Formula; Space group; Case; experiment; Method; Result
YVO4; I41/amd; temperature: 300; thermal conductivity = 8.9 W/(m K) (in the basal plane, 295 K, quasi-one-dimensional flash method); DFT-r2SCAN; "LTC in the direction of easiest heat flow at 300 K from the phonon Boltzmann equation at the r2SCAN level 10.97 W/m·K; κ_L (avg., isotopically pure, 300 K, r2SCAN-BTE) 8.96 W/m·K; four-phonon scattering rate of heat-carrying phonons normalized to their total rate at 300 K (Boltzmann equation, r2SCAN functional) 9.1 %; Λ_50 at 300 K (phonon BTE, r2SCAN) 22.8 nm; κ_L along a at 300 K (BTE, r2SCAN) 7.94 W/m·K; b-axis κ_l at T = 300 K obtained by solving the BTE with the r²SCAN functional 7.94 W/m·K"
Nb₃NiBiPb₃O₁₃; Pc; -; -; DFT-r2SCAN; "largest atom-resolved magnetic moment 1.64 μ_B; spontaneous magnetization 0.00 T; energy gain of the FM state over the most stable alternative spin configuration -2 meV per magnetic atom"